Calculated properties

Within r2SCAN meta-GGA, neutral H$_{i}$ in Sn$_{2}$Pt$_{3}$ [#63] (30-site supercell, μ_Pt at the Pt-rich limit) is found to have an E$_{f}$ of 0.66 eV.
A neutral N interstitial in SrMg2Zn2 [I4/mmm] (25-atom cell) was studied in rMS-RPBEl, where its density of electronic states g(E) within roughly 0.4 eV on either side of the Fermi level equals 0.549 states/eV per atom.
Within DFT (PBEsol), neutral V$_{Ba}$ in AuBa$_{2}$Te$_{2}$F$_{2}$ [#115] (28-atom cell, μ$_{i}$ = μ$_{i}$(pure element)) is found to have an E$_{f}$ of 5.51 eV.
Within DFT (PBEsol), a (010) slab of güggenite (Cu$_{2}$MgO$_{3}$) (film thickness 4.7 Å) is found to have a mean distance to the closest neighbouring atom of 2.014 angstrom, a slab thickness between the outermost nuclei of 2.738 angstrom and a shortest interatomic distance of 2.014 angstrom.
Sn substituting for V in Sr3V2O8 [R-3m] (25% Sn) was studied in TASK, where its net spin magnetization integrated over the cell equals 1 μ_B.
Within r2SCAN meta-GGA, Ge$_{2}$N$_{2}$O [#8] is found to have a cell length a of 5.775 angstrom, a lattice parameter b of 9.330 angstrom and a c-axis lattice parameter of 5.124 angstrom.
Within rVV10, a two-dimensional structure of Sn$_{2}$CaBr$_{6}$ [#12] (2-layer) is found to have an E$_{vac}$ − E$_{VBM}$ of 6.59 eV.
Within GAM, Ni$_{3}$Co$_{4}$Fe(11$\bar{2}$0) [#160] (film thickness 6.1 Å) (remark: doubtful: it includes the strain energy of another functional's geometry) is found to have a surface energy of 2.52 J m⁻².
Vanadium incorporated on the Hf sublattice in Zr$_{6}$HfSc [#38] (1/4 substitution) was studied in r2SCAN meta-GGA, where its substitutional energy equals 1.12 eV.
Pd$_{Cu}$ in Cu$_{2}$Sc$_{2}$Ba$_{3}$O$_{5}$S$_{2}$ [#139] (1/4 substitution) was studied in LDA+U (remark: doubtful: the moment doesn't fit the electron count, so bands are partly filled on this k-mesh), where its computed largest energy gap near the Fermi level equals 1.937 eV and its computed gap between the highest occupied and lowest unoccupied levels equals 0.000 eV. Measurements on undoped Cu2Sc2Ba3O5S2 (I4/mmm) find a band gap of 3.24 eV (powder, diffuse reflectance).
Within HSEsol, Mo$_{Hf}$ in CuIrHfSc [#216] (1/8 substitution) is found to have a density of electronic states g(E) within roughly 0.4 eV on either side of the Fermi level of 0.489 states/eV per atom.
ZnCsAs(010) [#12] (film thickness 8.3 Å) was studied in HSE06 hybrid DFT, where its electron affinity equals 1.37 eV.
ordered PtS$_{0.25}$Se$_{1.5}$Te$_{0.25}$ [#1] was studied in SOGGA, where its density of electronic states g(E) within roughly 0.4 eV on either side of the Fermi level equals 0.291 states/eV per atom.
BiGaCsH(11$\bar{2}$0) [#156] (film thickness 11.3 Å) was studied in HISS, where its E$_{vac}$ − E$_{VBM}$ equals 4.09 eV.
Neutral P$_{i}$ in ordered GaP$_{0.75}$Sb$_{0.25}$ [#156] (simulation box of 32 atoms) was studied in r2SCAN meta-GGA, where its computed gap between the highest occupied and lowest unoccupied levels equals 0.000 eV.
Within HISS, a neutral In-on-Sc antisite in ScIrCoIn [F-43m] (32-atom cell) is found to have a density of electronic states g(E) within roughly 0.4 eV on either side of the Fermi level of 0.248 states/eV per atom.
GaAgPtMg(110) [#216] (film thickness 8.9 Å) was studied in r2SCAN meta-GGA, where its workfunction equals 4.43 eV.
Within r2SCAN meta-GGA, the (0001) surface of TaAlSi [P3212] (11.2 Å film) is found to have a density of electronic states g(E) within roughly 0.2 eV on either side of the Fermi level of 0.459 states/eV per atom.
Within rVV10, a two-dimensional structure of V$_{2}$PtSe$_{6}$ [#12] (1-layer slab) is found to have an enthalpy of formation of -0.40 eV/atom.
Within HISS, a neutral Se vacancy (site 1 of 5) in a sheet of TiSn4Se10 (30-atom cell) is found to have a computed largest energy gap near the Fermi level of 1.037 eV and a computed gap between the highest occupied and lowest unoccupied levels of 1.037 eV.
Within HSE06 hybrid DFT, neutral V$_{O}$ (site 3 of 3) in keatite (silicon dioxide) [#96] (36-site supercell, μ_O at the O-rich limit) is found to have an E$_{f}$ of 5.61 eV.
Within HSE12s, orthorhombic FeLuO$_{3}$(100) (film thickness 5.5 Å) is found to have a computed band gap of 3.45 eV. In the lab, bulk FeLuO3 (orthorhombic perovskite, Pnma) shows a band gap of 2.06 eV (powder, UV-vis absorbance).
S$_{O}$ in Ca$_{3}$SiO [#74] (1/6 substitution) was studied in vdW-DF (remark: doubtful: it includes the strain energy of another functional's geometry), where its substitutional energy equals 3.32 eV.
Sn$_{2}$RhNiLa [#129] was studied in r²SCAN+rVV10, where its enthalpy of formation equals -0.74 eV/atom.
Within HSE06 hybrid DFT, the (100) surface of CaMn4Ge6 [I-42m] (9.5 Å film) (remark: doubtful) is found to have a workfunction of 4.23 eV.
Within v2-sregTM, YPtP [P-6m2] is found to have a density of electronic states g(E) within roughly 0.2 eV on either side of the Fermi level of 0.381 states/eV per atom and a ⟨v$_{F}$⟩ of 5.416 10⁵ m/s.
Within r2SCAN meta-GGA, Zr$_{2}$Y$_{3}$CaN$_{6}$(100) [#12] (film thickness 7.1 Å) is found to have a density of electronic states g(E) within roughly 0.2 eV on either side of the Fermi level of 0.166 states/eV per atom.
Within r²SCAN+rVV10, Sn$_{3}$Ni$_{2}$RhSc$_{3}$(10$\bar{1}$0) [#189] (film thickness 6.3 Å) is found to have a computed band gap of 0.00 eV.
MoW$_{6}$(001) [#69] (film thickness 15.6 Å) was studied in HSE06 hybrid DFT (remark: doubtful: it includes the strain energy of another functional's geometry), where its surface energy equals 3.87 J m⁻².
AlIn$_{2}$(010) [#70] (film thickness 9.7 Å) was studied in r2SCAN meta-GGA, where its surface energy equals 0.50 J m⁻².
Within DD-PBE0, BaN$_{3}$Cl [#11] is found to have a computed largest energy gap near the Fermi level of 6.789 eV and a computed gap between the highest occupied and lowest unoccupied levels of 6.789 eV.
SnGa$_{3}$Mg$_{4}$Sr$_{4}$ [#6] was studied in DFT-LDA (remark: doubtful: it includes the strain energy of another functional's geometry), where its enthalpy of formation equals -0.40 eV/atom.